Computed values

Y2GaGe2 [Immm]; r²SCAN; formation energy: -0.80 eV atom⁻¹
RbKSrWO5 [C2/m]; r²SCAN; formation energy: -2.47 eV atom⁻¹
NiMn2O6 [P-31m]; GGA-PBE; formation energy: -1.32 eV atom⁻¹
Ca(OH)2·H2O [Pmc21]; r2SCAN+D3; formation energy: -1.67 eV atom⁻¹
NaUO3 [Pnma]; r2SCAN+U; formation energy: -3.12 eV atom⁻¹; vs experimental value: formation enthalpy -1496 kJ/mol, or -3.101 eV/atom (298.15 K, solution calorimetry)
rock-salt CsF; GGA-PBE; formation energy: -2.63 eV atom⁻¹; vs experimental value: formation enthalpy -555.1 kJ/mol (298 K)
LaCoC2H [Amm2]; r²SCAN; formation energy: -0.30 eV atom⁻¹
V2O2(OH)3 [Cm]; r²SCAN; formation energy: -1.94 eV atom⁻¹